RuIrF6 (R-3)
functional: HSE06
calculated electronic band gap: 2.46 eV

BeGe20Si10N40 (#6)
functional: DD-r2SCANH with spin-orbit coupling
calculated electronic band gap: 4.73 eV

Bi2Pt2O7 (Fd-3m)
functional: r2SCAN+rVV10
calculated electronic band gap: 1.02 eV

Al2Mg2Se5 (#166)
functional: HSE06
calculated electronic band gap: 2.13 eV

Ba3SiO (#167)
functional: HSE06
calculated electronic band gap: 0.40 eV
observed: Ba3SiO (orthorhombic inverse perovskite, Pnma): band gap = 0.62 eV (ceramic, 300 K, diffuse reflectance)

TiScCuSe2S2 (#91)
functional: HSE06
calculated electronic band gap: 0.56 eV

CdLi2GeO4 (#121)
functional: r2SCAN
calculated electronic band gap: 2.87 eV

WTaAlO6 (#65)
functional: r2SCAN+rVV10
calculated electronic band gap: 0.00 eV